Calculated properties

Task: estimate the r2SCAN result for a neutral selenium vacancy (next to 2 Ta and 1 Zr) in a sheet of HfZrTaSe₆ (27-atom cell).
Answer: WF 4.9 eV

Task: estimate the PBE result for a neutral O vacancy (site 1 of 4) in W2RuIrO8 (Cmm2) (24-atom cell, from the pure elements) (remark: doubtful: it includes the strain energy of another functional's geometry).
Answer: formation enthalpy 3.3 eV

Q: What does revPBE+U give for Mg₄ZnO₅ (100) (C2/m) (12.9 Å film) (remark: doubtful: it includes the strain energy of another functional's geometry)?
A: The specific surface energy is 2.9 J/m².

Q: What does PBE+D3(BJ) give for a substitutional antimony impurity at the tellurium site in CuBiOTe (P4/nmm) (1 in 8)?
A: The density of states N(E) averaged over approximately EF ± 0.4 eV is 0.185 states/eV per atom.

Q: What does r2SCAN give for a neutral silicon-on-carbon antisite defect (next to 1 Hf and 3 Si) in HfSiC₂ (P3m1) (32-atom cell)?
A: The average outward displacement of the defect's nearest neighbors is 0.260 Å and the largest displacement magnitude among host-lattice atoms is 0.462 Å.

Q: What does PBEsol give for the (11-20) surface of Ga2NAs (P3m1) (3.6 Å film)?
A: The valence band maximum below the vacuum level is 5.3 eV.

Task: estimate the PBEsol result for a substitutional copper impurity at the zinc site in MgZnO₂ (Pmc2₁) (1 in 8).
Answer: total magnetization of the cell 1 μB and largest local spin magnetic moment μ_spin 0.580 μB

Task: estimate the PBE+D3 result for the (111) surface of Mg3P2 (Pn-3m) (7.0 Å film).
Answer: calculated band-gap energy 1.4 eV
Measurements on bulk Mg3P2 (Ia-3) find a band gap of 1.6 eV (approximate value).

Q: What does PBE+D3(BJ) give for Hf2Se3S (Cm)?
A: The calculated minimum direct energy gap is 0.418 eV.
Measurements on Hf2Se3S (alloy, P-3m1) find a band gap of 1.35 eV (300 K, optical absorption edge).

Q: What does PBEsol give for monoclinic wolframite scandium niobate (001) (7.6 Å film)?
A: The calculated band-gap energy is 2.8 eV.
Experiment gives bulk ScNbO4 (monoclinic wolframite-type, P2/c) a band gap of 4.8 eV (powder, UV-vis diffuse reflectance).

Q: What does LDA give for a substitutional antimony impurity at the germanium site (next to 3 Si and 1 Sn) in SnSi₂CGe₂ (P3m1) (1 in 8)?
A: The calculated E_LUMO − E_HOMO is 0.000 eV.

Q: What does PET-MAD-S 1.6+D3(BJ) (machine-learned potential) give for SnGeSb4Te8 (Cm)?
A: The bulk modulus B0 is 32 GPa.